HfZrB4 [Immm] | revTPSS (remark: doubtful: it includes the strain energy of another functional's geometry) | energy of formation -1.12 eV per atom
Al2O3 [R3m], (11-20) surface, 9.0 Å film | HSE06@PBE | ionization potential 8.05 eV
SnSb2Te4 [R-3m], sheet, 1 layer | DFT-PBE | electron affinity 4.24 eV
fcc CrH2, Hf_{Cr}, sublattice concentration 1/8 | DFT-PBE (remark: not the ground state) | lattice constant a 4.198 Å | mean distance from the doped site to its 8 nearest neighbours 1.988 Å | change in volume per atom 6.480 %
InSbSeTe2 [R3m] | LAK | mean electron mass 0.23 electron masses
GeCrTe3 [R-3] | DFT (LDA) | net moment 0.60 μB per atom [observed: saturation moment per atom 0.6 μB (layered van der Waals honeycomb, single crystal, 2 K, isothermal magnetization)]
Pb3SnO4 [Pm], 2D form, 2 ML | PBE+D3(BJ) (remark: doubtful) | electron affinity 3.30 eV
Ge3Si3N8 [Pm] | DFT-PBE (remark: doubtful: it includes the strain energy of another functional's geometry) | energy of formation -0.47 eV per atom
Pt2ZnAg [P4/mmm], Zn_{Pt}×, 32-atom supercell | DFT-PBEsol | density of states within about 0.4 eV of the Fermi level 0.397 states/eV per atom
Cd5STe4 [Cm] | DFT-r2SCAN | lattice constant a 7.871 Å | lattice constant b 4.544 Å | lattice constant c 18.74 Å
TaSiC2 [P3m1], As_{C} (next to 4 Ta), sublattice concentration 1/16 | DFT-PBEsol | substitution energy 1.35 eV
Pb3SnI8 [P2/m] | PET-MAD-S 1.6+D3(BJ) (machine-learned potential) | shear modulus (Hill average) 6.87 GPa | Young's modulus (Hill average) 17.53 GPa | Poisson's ratio (Hill average) 0.275